DFT results

At the r2SCAN+D3(BJ)-ATM level, Au1 Ga2 Pt2 (P4/mbm, #127) shows an enthalpy of formation of -0.50 eV per atom.
According to DFT (LDA), Pt1 Te5 (P2/m, #10) (remark: doubtful: it includes the strain energy of another functional's geometry) has an enthalpy of formation of -0.10 eV per atom.
According to DFT-PBEsol, magnesium silicide (Mg₂Si) (P4/nmm, #129) has an enthalpy of formation of -0.08 eV per atom. As measured, Mg2Si (Fm-3m) has a formation enthalpy of -67 kJ/mol.
According to vdW-DF2, Mo1 S2 Se2 W1 (P2/m, #10) (remark: doubtful: it includes the strain energy of another functional's geometry) has an enthalpy of formation of -0.55 eV per atom.
According to hybrid DFT (HSE06), Mo3 W4 (C2/m, #12) (remark: doubtful: it includes the strain energy of another functional's geometry) has an enthalpy of formation of 0.00 eV per atom.
At the PET-MAD-S 1.6 (machine-learned potential) level, Ti4Ru8Sn3Ge (Pm-3m) shows an enthalpy of formation of -0.68 eV per atom.
According to PET-OMat-S (machine-learned potential), Al5 In1 Rb4 (Imm2, #44) has an enthalpy of formation of 0.04 eV per atom.
At the DFT (LDA) level, Cd1 Mg2 Mn1 S2 Te2 (Cm, #8) (remark: doubtful: it includes the strain energy of another functional's geometry) shows an enthalpy of formation of -0.67 eV per atom.
At the MACE-MPA-0 (machine-learned potential) level, Ba1 N4 Sn2 Sr1 (I-4, #82) shows an enthalpy of formation of -0.33 eV per atom.
At the DFT (LDA) level, TiMo2Si2Ge4 (C2) (remark: doubtful: it includes the strain energy of another functional's geometry) shows an enthalpy of formation of -0.33 eV per atom.
At the LAK level, Cd1 Pb1 S4 Sn2 (P4/mmm, #123) (remark: doubtful: it includes the strain energy of another functional's geometry) shows an enthalpy of formation of -0.53 eV per atom.
At the TM level, Hf2 Si3 Zr4 (Amm2, #38) shows an enthalpy of formation of -0.85 eV per atom.
According to DFT (LDA), TaPd2Zn (P4/mmm) (remark: doubtful: it includes the strain energy of another functional's geometry) has an enthalpy of formation of -0.46 eV per atom.
According to DFT (r2SCAN), Nb1 P1 Rh1 (Pnma, #62) has an enthalpy of formation of -0.98 eV per atom.
According to DFT (r2SCAN), As1 N3 Zr4 (Pm-3m, #221) has an enthalpy of formation of -1.27 eV per atom.
According to DFT (r2SCAN), As1 Ir1 Te1 (P2₁/c, #14) has an enthalpy of formation of -0.50 eV per atom.